Calculated properties

Calcium replacing potassium (10-fold site) in CdK4As2 (space group R-3m) (1 of 16 replaced) was studied in LDA, where its theoretical widest gap near the Fermi level equals 0.430 eV and its theoretical gap between filled and empty levels equals 0.000 eV.

Within r2SCAN, a neutral fluorine vacancy (site 3 of 4) in ordered Mg0.75Cd0.25F2 (space group P2/m) (calculated in a cell of 24 atoms) (remark: doubtful) is found to have a theoretical widest gap near the Fermi level of 3.465 eV and a theoretical gap between filled and empty levels of 0.000 eV.

Within PBEsol+D3(BJ), a neutral O vacancy (site 2 of 2) in SiO2 (space group Pna21) (24-atom cell) is found to have a theoretical widest gap near the Fermi level of 5.562 eV and a theoretical gap between filled and empty levels of 5.562 eV. As measured, undoped SiO2 (amorphous, fused silica) has a band gap of 9.0 eV (298 K).

A neutral Si vacancy (site 2 of 2) in Sn2Si3Ge5 (space group C2) (30-atom cell) was studied in r2SCAN+rVV10, where its theoretical widest gap near the Fermi level equals 0.352 eV and its theoretical gap between filled and empty levels equals 0.000 eV.

Within HSE06, a neutral lithium vacancy (6-fold site) in alpha-Li3N (calculated in a cell of 32 atoms) is found to have a theoretical widest gap near the Fermi level of 1.397 eV, a theoretical gap between filled and empty levels of 0.000 eV and a largest spin moment on one atom of 0.378 μB. Measurements on undoped Li3N (hexagonal alpha-Li3N, P6/mmm) find a band gap of 2.18 eV (single crystal, optical measurement).

A neutral P-on-As antisite (next to 4 Al) in InAl2As2P (space group P3m1) (54-atom cell) was studied in r2SCANh, where its theoretical widest gap near the Fermi level equals 2.383 eV and its theoretical gap between filled and empty levels equals 2.383 eV.

Within LDA, ordered WS1.25Se0.75 (space group Pm) is found to have a theoretical widest gap near the Fermi level of 0.883 eV and a theoretical gap between filled and empty levels of 0.883 eV.

Within PW91, indium replacing silicon (4-fold site) in ordered Si2.5Ge0.5C2 (space group I-4) (1 of 20 replaced) is found to have a theoretical widest gap near the Fermi level of 0.915 eV and a theoretical gap between filled and empty levels of 0.000 eV.

Within HSE06, gallium replacing indium in InY3N4 (space group I4/mmm) (1 of 4 replaced) is found to have a theoretical widest gap near the Fermi level of 1.782 eV and a theoretical gap between filled and empty levels of 1.782 eV.

Within PBE+rVV10L, a neutral Mo-on-W antisite in WMoSe4 (space group P-6m2) (24-atom cell) is found to have a theoretical widest gap near the Fermi level of 0.750 eV and a theoretical gap between filled and empty levels of 0.750 eV. As measured, Mo0.5W0.5Se2 (monolayer, P63/mmc) has an optical gap of 1.57 eV (monolayer, 300 K, photoluminescence).

Copper replacing magnesium in Mg2Cs2Br3I3 (space group P-6m2) (1 of 6 replaced) was studied in HSE06, where its theoretical widest gap near the Fermi level equals 2.995 eV, its theoretical gap between filled and empty levels equals 1.523 eV, its net spin moment of the cell equals 1 μB and its largest spin moment on one atom equals 0.454 μB.

Neutral antisite gallium on the arsenic sublattice in AlGaPAs (space group Pmm2) (calculated in a cell of 32 atoms) was studied in r2SCANh (remark: doubtful), where its theoretical widest gap near the Fermi level equals 0.376 eV, its net spin moment of the cell equals 0.491 μB and its largest spin moment on one atom equals 0.097 μB.